DFT results

Within r2SCAN+rVV10, cubic Ce3Au3Sb4 (I-43d, cubic) is found to have a computed smallest direct gap of 0.43 eV and a computed Eg (with SOC) of 0.35 eV. In the lab, it shows a band gap of 0.07 eV (polycrystal, optical reflectivity). Within HSE06, monoclinic Rb2PbNpS4 (P2/m, monoclinic) is found to have a computed smallest direct gap of 1.85 eV. Within HSE06, CsAgCu2Cl4 (I222) is found to have a computed smallest direct gap of 4.19 eV and a computed Eg (with SOC) of 3.53 eV. monoclinic Sr2FeNbO6 (P2_1/c, monoclinic) was studied in HSE06, where its computed smallest direct gap equals 3.54 eV. Within HSE06, monoclinic CaCoO3 (P2_1/m, monoclinic) is found to have a computed smallest direct gap of 2.15 eV. Within HSE06, monoclinic CsH2Br3 (C2/c, monoclinic) is found to have a computed smallest direct gap of 5.71 eV and a computed Eg (with SOC) of 5.65 eV. Within HSE06, rhombohedral Na2SrMnCl6 (R3, rhombohedral) is found to have a computed smallest direct gap of 5.82 eV. Within r²SCAN, NaSbP2S6 (P21) is found to have a computed smallest direct gap of 2.50 eV and a computed Eg (with SOC) of 2.34 eV.